At the r2SCAN level, LaAlNb₂O₈ (P-3m1) shows a highest vibration at Γ, without the longitudinal shift of 946 cm⁻¹.
At the r2SCAN+rVV10 level, SbF₃ (R3m) shows a highest vibration at Γ, without the longitudinal shift of 502 cm⁻¹, a strongest Raman line between 120 and 400 cm⁻¹ of 144 cm⁻¹, a scattering efficiency of the strongest Raman line between 120 and 400 cm⁻¹ of 111.1 10⁻⁹ per cm and steradian, a scattering efficiency of all the Raman lines between 120 and 400 cm⁻¹, longitudinal ones aside of 133.6 10⁻⁹ per cm and steradian and a share of the strongest Raman line between 120 and 400 cm⁻¹ in the spectrum's area of 30 %.
At the r2SCAN level, TiPdB (Cmcm) shows a highest vibration at Γ, without the longitudinal shift of 865 cm⁻¹, a lowest optical vibration of 126 cm⁻¹ and a root-mean-square frequency of the vibrations of 377 cm⁻¹.
At the r2SCAN level, wakefieldite (YVO₄) shows a highest vibration at Γ, without the longitudinal shift of 914 cm⁻¹, a strongest Raman line between 700 and 1400 cm⁻¹ of 914 cm⁻¹, a scattering efficiency of the strongest Raman line between 700 and 1400 cm⁻¹ of 329.5 10⁻⁹ per cm and steradian, a scattering efficiency of all the Raman lines between 700 and 1400 cm⁻¹, longitudinal ones aside of 534.6 10⁻⁹ per cm and steradian and a share of the strongest Raman line between 700 and 1400 cm⁻¹ in the spectrum's area of 31 %. In the lab, it shows a highest zone-centre phonon of 891 cm⁻¹ (powder, FT-Raman).
According to r2SCAN, LiGeBr₃ (R3c) has a highest vibration at Γ, without the longitudinal shift of 274 cm⁻¹, a strongest Raman line between 120 and 400 cm⁻¹ of 141 cm⁻¹, a scattering efficiency of the strongest Raman line between 120 and 400 cm⁻¹ of 813.5 10⁻⁹ per cm and steradian, a scattering efficiency of all the Raman lines between 120 and 400 cm⁻¹, longitudinal ones aside of 2504.3 10⁻⁹ per cm and steradian and a share of the strongest Raman line between 120 and 400 cm⁻¹ in the spectrum's area of 23 %.
At the r2SCAN level, LaGe₅ (Immm) shows a highest vibration at Γ, without the longitudinal shift of 221 cm⁻¹, a lowest optical vibration of 74 cm⁻¹ and a frequency of La in step with its own copies of 104 cm⁻¹.
At the r2SCAN+rVV10 level, AlSbO4 (I-4) shows a highest vibration at Γ, without the longitudinal shift of 904 cm⁻¹, a strongest Raman line between 120 and 400 cm⁻¹ of 371 cm⁻¹, a scattering efficiency of the strongest Raman line between 120 and 400 cm⁻¹ of 205.4 10⁻⁹ per cm and steradian, a scattering efficiency of all the Raman lines between 120 and 400 cm⁻¹, longitudinal ones aside of 288.5 10⁻⁹ per cm and steradian and a share of the strongest Raman line between 120 and 400 cm⁻¹ in the spectrum's area of 48 %.
According to r2SCAN, BaZr(BO₃)₂ (R-3) has a highest vibration at Γ, without the longitudinal shift of 1254 cm⁻¹, a strongest Raman line between 700 and 1400 cm⁻¹ of 1254 cm⁻¹, a scattering efficiency of the strongest Raman line between 700 and 1400 cm⁻¹ of 62.8 10⁻⁹ per cm and steradian, a scattering efficiency of all the Raman lines between 700 and 1400 cm⁻¹, longitudinal ones aside of 64.3 10⁻⁹ per cm and steradian and a share of the strongest Raman line between 700 and 1400 cm⁻¹ in the spectrum's area of 26 %.
At the r2SCAN level, MnP-type NiSi shows a highest vibration at Γ, without the longitudinal shift of 414 cm⁻¹, a lowest optical vibration of 159 cm⁻¹ and a root-mean-square frequency of the vibrations of 276 cm⁻¹. Experimentally, NiSi (Pnma) has a highest zone-centre phonon of 398 cm⁻¹ (film, Raman scattering at room temperature).
At the r2SCAN level, LaOF (F-43m) shows a highest vibration at Γ, without the longitudinal shift of 358 cm⁻¹, a strongest Raman line between 120 and 400 cm⁻¹ of 231 cm⁻¹, a scattering efficiency of the strongest Raman line between 120 and 400 cm⁻¹ of 220.0 10⁻⁹ per cm and steradian, a scattering efficiency of all the Raman lines between 120 and 400 cm⁻¹, longitudinal ones aside of 402.0 10⁻⁹ per cm and steradian and a share of the strongest Raman line between 120 and 400 cm⁻¹ in the spectrum's area of 55 %.
According to r2SCAN+U, hexagonal SrNiO₃ (P6₃/mmc) has a highest vibration at Γ, without the longitudinal shift of 679 cm⁻¹, a frequency of the strongest Raman line of 660 cm⁻¹, a scattering efficiency of the strongest Raman line above 50 cm⁻¹ of 2623.3 10⁻⁹ per cm and steradian, a scattering efficiency of all the Raman lines above 50 cm⁻¹, longitudinal ones aside of 4000.4 10⁻⁹ per cm and steradian and a share of the strongest Raman line in the area of all above 50 cm⁻¹, longitudinal ones aside of 66 %.
According to r2SCAN+rVV10, BaHF (P4/nmm) has a highest vibration at Γ, without the longitudinal shift of 1037 cm⁻¹, a frequency of the strongest infrared line of 768 cm⁻¹, a share of the strongest infrared line in the strength of all of 59 %, a strength of the strongest infrared line of 1792 km/mol per formula unit and a strength per volume of all the infrared lines of 58.65 km/mol per Å³.
At the r2SCAN level, SrThNb₂O₈ (C2) shows a highest vibration at Γ, without the longitudinal shift of 810 cm⁻¹, a strongest Raman line between 700 and 1400 cm⁻¹ of 810 cm⁻¹, a scattering efficiency of the strongest Raman line between 700 and 1400 cm⁻¹ of 277.5 10⁻⁹ per cm and steradian, a scattering efficiency of all the Raman lines between 700 and 1400 cm⁻¹, longitudinal ones aside of 294.9 10⁻⁹ per cm and steradian and a share of the strongest Raman line between 700 and 1400 cm⁻¹ in the spectrum's area of 24 %.
At the r2SCAN level, ThW₂O₈ (I4/m) shows a highest vibration at Γ, without the longitudinal shift of 1016 cm⁻¹, a strongest Raman line between 700 and 1400 cm⁻¹ of 806 cm⁻¹, a scattering efficiency of the strongest Raman line between 700 and 1400 cm⁻¹ of 174.6 10⁻⁹ per cm and steradian, a scattering efficiency of all the Raman lines between 700 and 1400 cm⁻¹, longitudinal ones aside of 382.1 10⁻⁹ per cm and steradian and a share of the strongest Raman line between 700 and 1400 cm⁻¹ in the spectrum's area of 27 %.
According to r2SCAN+rVV10, BaCa2Bi2 (P-3m1) has a highest vibration at Γ, without the longitudinal shift of 176 cm⁻¹, a frequency of the strongest infrared line of 159 cm⁻¹, a share of the strongest infrared line in the strength of all of 50 %, a strength of the strongest infrared line of 397 km/mol per formula unit and a strength per volume of all the infrared lines of 3.98 km/mol per Å³.
At the r2SCAN level, NaC₈ (P6/mmm) shows a highest vibration at Γ, without the longitudinal shift of 1347 cm⁻¹, a lowest optical vibration of 116 cm⁻¹ and a root-mean-square frequency of the vibrations of 904 cm⁻¹.
At the r2SCAN level, CsBi₂F₇ (R-3m) shows a highest vibration at Γ, without the longitudinal shift of 474 cm⁻¹.
According to r2SCAN, ordered Na₀.₅Li₀.₅BF₄ (Pmma) (window: 50 260) has a highest vibration at Γ, without the longitudinal shift of 1167 cm⁻¹.
According to r2SCAN+U, CoAsO₄ (I4₁md) has a highest vibration at Γ, without the longitudinal shift of 859 cm⁻¹, a frequency of the strongest infrared line of 717 cm⁻¹, a share of the strongest infrared line in the strength of all of 32 %, a strength of the strongest infrared line of 1373 km/mol per formula unit and a strength per volume of all the infrared lines of 79.58 km/mol per Å³.
At the r2SCAN level, GdOsH6 (R3m) shows a highest vibration at Γ, without the longitudinal shift of 2020 cm⁻¹ and a lowest optical vibration of -482 cm⁻¹.
According to r2SCAN, Cs2(N3)Cl (P4/mmm) has a highest vibration at Γ, without the longitudinal shift of 2146 cm⁻¹, a scattering efficiency of the strongest Raman line between 120 and 400 cm⁻¹ of 0.0 10⁻⁹ per cm and steradian and a scattering efficiency of all the Raman lines between 120 and 400 cm⁻¹, longitudinal ones aside of 0.0 10⁻⁹ per cm and steradian.
At the r2SCAN+rVV10 level, KPO₂Br₂ (C2/c) shows a highest vibration at Γ, without the longitudinal shift of 1307 cm⁻¹, a strongest Raman line between 120 and 400 cm⁻¹ of 299 cm⁻¹, a scattering efficiency of the strongest Raman line between 120 and 400 cm⁻¹ of 116.9 10⁻⁹ per cm and steradian, a scattering efficiency of all the Raman lines between 120 and 400 cm⁻¹, longitudinal ones aside of 279.1 10⁻⁹ per cm and steradian and a share of the strongest Raman line between 120 and 400 cm⁻¹ in the spectrum's area of 26 %.
According to r2SCAN, ScTcB₄ (Cmmm) has a highest vibration at Γ, without the longitudinal shift of 984 cm⁻¹, a lowest optical vibration of 194 cm⁻¹ and a root-mean-square frequency of the vibrations of 549 cm⁻¹.
According to r2SCAN, ZrCoH6 (F-43m) has a highest vibration at Γ, without the longitudinal shift of 1794 cm⁻¹, a lowest optical vibration of 210 cm⁻¹ and a frequency of H in step with its own copies of 1197 cm⁻¹.